formula & space group & functional & volume per atom [Å³ per atom] & experimental value \\
\hline
Cs$_2$CuNbSe$_4$ & #70 & r²SCAN+D3 & 33.1 & volume = 33.39 Å³/atom (293 K, diffraction) \\